The (001) surface of FeB-type manganese monoboride (t_film = 8.1 Å) was studied in LDA, where its calculated energy gap equals 0.00 eV. Experimentally, bulk MnB (Pnma) has a band gap of 0 eV (a metal, no gap).
A neutral Ti-site vacancy (site 1 of 2) in ordered Zr₀.₄Ti₀.₆N (R3̄m, rhombohedral) (40-site supercell) was studied in PBE, where its DOS within ~0.4 eV of E_F equals 0.364 states/eV per atom.
BrH₃Li₄O₃ (P2₁/m, monoclinic) was studied in PBEsol+D3(BJ), where its calculated energy gap equals 4.42 eV.
Within PBE, AlP₃O₉ (aluminium metaphosphate) (Cc, monoclinic) is found to have a volume per atom of 12.2 Å3/atom. In experiments on AlP3O9 (P21/c), the volume is 13.98 Å³/atom (296 K, diffraction).
Within PBEsol, the (010) surface of Cd₂Te₃Zn (Imm2, orthorhombic) (t_film = 20.2 Å) is found to have a calculated energy gap of 1.11 eV.
Within PBEsol, AuGeSc (P6₃mc, hexagonal) is found to have a DOS within ~0.2 eV of E_F of 0.295 states/eV per atom.
Within PBEsol, the (101̄0) surface of HfN (hafnium mononitride) (P6₃/mmc, hexagonal) (t_film = 8.1 Å) is found to have a surface energy γ of 2.44 J/m2.
Within PBEsol+D3(BJ), a neutral Zn-site vacancy in AlGa₃O₈Zn₂ (R3̄m, rhombohedral) (28-site supercell) is found to have a total spin magnetic moment of the cell of 2 μB and a highest spin moment of any atom of 0.484 μB.